CsTlHg2F8 in P2/m was studied in r²SCAN with spin–orbit coupling, where its hole-band spin splitting equals 0.00 meV, its coefficient α of the SOC-induced valence-band spin splitting equals 0.00 eV Å, its conduction band spin-splitting energy equals 0.00 meV and its conduction-band spin-splitting coefficient α equals 0.00 eV Å. Within r²SCAN+rVV10 shifted to the HSE06 gap, C32H22CuN8O4S4 in P1 is found to have an index of refraction for 589 nm light polarized perpendicular to the bc-plane of 1.76, a refractive index at 589 nm nearly normal to the ab plane of 2.12 and a n (λ = 589 nm, E at 8° to b) of 2.29. NaLiMnO3 in C2/m was studied in DFT-HSE06, where its max. abs. magnetic moment per Mn atom (within atomic spheres) equals 2.66 μ_B. Within DFT-r2SCAN, Sr4CaB3N6 in Im-3m is found to have an absorption cross section per unit volume of a small sphere in water from 400 to 700 nm of 2.7 μm²/μm³ and an absorption cross section per unit volume of a small sphere in water from 700 to 1350 nm of 17 μm²/μm³. Y5Ga2Bi2 in Cmce was studied in r²SCAN+rVV10, where its bulk modulus B equals 65 GPa. Within r²SCAN+rVV10, GdSeAt in Pmmn is found to have a distance to the convex hull of 7 meV atom⁻¹, a volumetric mass density of 6.57 g/cm^3 and a formation energy with SOC of -1.716 eV per atom. CeNiSnH in Pnma was studied in DFT-r2SCAN, where its wavelength of the dip in R(λ) equals 420 nm and its reflectance R(λ_dip) equals 41 %. Within DFT-r2SCAN, Sr2(CN2)Cl2 in C2/m is found to have a dE_g/dP of 91.8 meV/GPa, a calculated derivative of the band gap with respect to ln V of -4.14 eV and a hydrostatic bulk modulus of 45.1 GPa. Mg3Pd2Ag2 in C2/m was studied in DFT-r2SCAN, where its occupation n_4d per Pd atom equals 9.7, its mean energy of the filled palladium 4d states measured from the Fermi level equals -3.07 eV, its occupation n_4d per Ag atom equals 9.9 and its mean energy of the filled silver 4d states measured from the Fermi level equals -5.17 eV. SrPtPuO6 in P-31c was studied in DFT-r2SCAN, where its average electron effective mass equals 26.00 m_e. Ba2Bi2CuMgF14 in C2/c was studied in DFT-HSE06, where its max. abs. magnetic moment per Cu atom (within atomic spheres) equals 0.82 μ_B. Within DFT-r2SCAN, Rb2AgCaF6 in P4/mmm is found to have a maximum spin moment within an atomic sphere of 0.54 μ_B. C8H14ClN3O4S in P2_1 was studied in DFT-HSE06, where its calculated minimum vertical gap between the valence and conduction bands equals 4.16 eV and its calculated energy gap including spin-orbit interaction equals 4.16 eV. MnPt5Ag2 in I4/mmm was studied in DFT-r2SCAN, where its average volume of manganese atoms by Bader partitioning equals 9.5 Å3, its average volume of platinum atoms by Bader partitioning equals 17.1 Å3 and its average volume of silver atoms by Bader partitioning equals 14.8 Å3. Within DFT-r2SCAN, NiAu6Zn5 in Immm is found to have an electronic density of states N(EF) with SO coupling of 0.35 per eV per atom. La2Sn in Pnma was studied in DFT-r2SCAN, where its width of the photon-energy range with hyperbolic dispersion equals 0.00 eV and its mean imaginary part of the interband dielectric function from 800 to 2500 nm equals 34. CaZrTeO6 in P-31c was studied in r²SCAN shifted to the HSE06 gap, where its direct absorption edge (α = 1 μm⁻¹) equals 5.32 eV, its calculated offset of the absorption onset above the band gap equals 0.34 eV, its direct absorption edge (α = 10 μm⁻¹) equals 5.83 eV, its α at 589 nm (direct transitions only) equals 0.00 per μm and its ideal solar conversion efficiency of a 0.5 micron thick PV cell without phonon-assisted absorption equals 0.0 %. C5H6IN3O2 in P2_12_12_1 was studied in r²SCAN+rVV10, where its calculated minimum vertical gap between the valence and conduction bands equals 1.74 eV and its calculated energy gap including spin-orbit interaction equals 1.51 eV. Experimentally, it has an optical gap of 2.53 eV (UV-Vis transmission cutoff). Within DFT-HSE06, C30H30N6O4 in P-1 is found to have a calculated minimum vertical gap between the valence and conduction bands of 0.54 eV, a calculated energy gap including spin-orbit interaction of 0.45 eV and a calculated lowest direct bandgap including spin-orbit interaction of 0.54 eV. Within r²SCAN+rVV10, Y3CuTe2 in C2/m is found to have a resistivity–mean free path product along the worst axis of 44.8 ×10⁻¹⁶ Ω m². YCoW2O8 in P2 was studied in DFT-HSE06, where its calculated minimum vertical gap between the valence and conduction bands equals 1.46 eV. CaY2Zn in P4/mmm was studied in DFT-r2SCAN, where its NN Y–Zn separation equals 3.06 Å and its dNN(Ca–Ca) equals 3.62 Å. Cu3Zn2Al2 in R-3m was studied in DFT-r2SCAN, where its bare Drude plasma energy equals 8.25 eV, its lowest principal unscreened plasma frequency equals 7.96 eV, its position of the lowest plasmon resonance equals 14.26 eV, its −Re(ε)/Im(ε) at a wavelength of 633 nm equals 0.42, its opaque-surface solar absorptance α_sol equals 26 % and its light transmittance τv of a 10 nm layer equals 30 %. RhPd2Al3 in P4/mmm was studied in DFT-r2SCAN, where its wavelength of the dip in R(λ) equals 450 nm and its reflectance R(λ_dip) equals 26 %.